Computed values

KHgSbTe3 (space group Pmn21)
functional: r²SCAN
cell volume per atom: 39.1 Å³/atom

Ti6CsGe4Si2Te6 (space group Fmmm, no. 69)
functional: r²SCAN
cell volume per atom: 26.4 Å³/atom

CsCl-type IrLu
functional: r²SCAN
cell volume per atom: 18.6 Å³/atom
observed: volume = 18.50 Å³/atom (diffraction)

WMg5C4 (space group Pmmn, no. 59)
functional: r²SCANh
cell volume per atom: 13.7 Å³/atom

Cd8Ag4La (space group I4/mcm, no. 140)
functional: GGA-PBEsol
cell volume per atom: 21.4 Å³/atom

GaRhSe3 (space group R3m)
functional: r²SCAN+rVV10
cell volume per atom: 21.8 Å³/atom

Ti2Tl6O6S (space group C2/m, no. 12)
functional: r²SCAN
cell volume per atom: 23.2 Å³/atom

InRbCsSb2 (space group Pnma, no. 62)
functional: r²SCAN+rVV10
cell volume per atom: 42.1 Å³/atom

white tin (elemental tin)
functional: r²SCAN
cell volume per atom: 27.6 Å³/atom
observed: volume = 27.06 Å³/atom (298 K, diffraction)

Sn3BiTe2 (space group P-3m1, no. 164)
functional: r²SCAN+rVV10
cell volume per atom: 32.8 Å³/atom

BeB23As23Te (space group P3m1)
functional: r²SCAN+rVV10
cell volume per atom: 13.9 Å³/atom

wurtzite beryllium telluride
functional: r²SCAN+rVV10
cell volume per atom: 22.6 Å³/atom

Y2CTe (space group Fd-3m)
functional: r²SCAN
cell volume per atom: 22.5 Å³/atom

Mg6LuKSe4S4 (space group P-3m1, no. 164)
functional: r²SCAN
cell volume per atom: 24.8 Å³/atom

Al3Si (space group Pm-3m)
functional: GGA-PBEsol
cell volume per atom: 15.6 Å³/atom

MgSe2 (space group Pnnm, no. 58)
functional: r²SCAN
cell volume per atom: 23.2 Å³/atom

Th3P4-type Nd3S4
functional: r²SCAN+rVV10
cell volume per atom: 22.4 Å³/atom
observed: volume = 22.13 Å³/atom (diffraction)

Li5Mn4Ga5CrTe15 (space group Cm)
functional: r²SCAN
cell volume per atom: 30.4 Å³/atom

SnMgTeO6 (space group P4_2nm, no. 102)
functional: r²SCAN
cell volume per atom: 11.3 Å³/atom

iron(III) arsenate (FeAsO4) (space group I4_1md, no. 109)
functional: r²SCAN+U
cell volume per atom: 9.9 Å³/atom
observed: FeAsO4 (P21/c): volume = 12.36 Å³/atom (diffraction)

Al2GeTe (space group I-42d)
functional: r²SCANh
cell volume per atom: 26.6 Å³/atom

Sn3In3Li2 (space group I-4m2, no. 119)
functional: r²SCAN
cell volume per atom: 27.8 Å³/atom

Ba3Zr2O7 (space group I4/mmm)
functional: HSE06
cell volume per atom: 15.9 Å³/atom

CoNi3Si8 (space group Cmmm)
functional: r²SCAN
cell volume per atom: 12.8 Å³/atom

K2C3O6 (space group C2/c, no. 15)
functional: HSE06
cell volume per atom: 18.6 Å³/atom

Ga3Zn3Nb2 (space group Fmmm, no. 69)
functional: r²SCAN
cell volume per atom: 15.1 Å³/atom

Mg3B2O2 (space group R-3m, no. 166)
functional: r²SCAN+rVV10
cell volume per atom: 9.4 Å³/atom

Mn5SiB2 (space group I4/mcm)
functional: r²SCAN
cell volume per atom: 10.1 Å³/atom

vanadium(II) oxide (VO) (space group C2/m, no. 12)
functional: r²SCAN+U
cell volume per atom: 10.7 Å³/atom
observed: VO (Fm-3m): volume = 8.57 Å³/atom (diffraction)

SnAl2ZnP4 (space group I-4, no. 82)
functional: HSE06+D3
cell volume per atom: 20.8 Å³/atom

Th3PoO8 (space group R-3m, no. 166)
functional: HSE06
cell volume per atom: 14.2 Å³/atom

Au15Cu30K14 (space group P4/mmm, no. 123)
functional: r²SCAN
cell volume per atom: 19.9 Å³/atom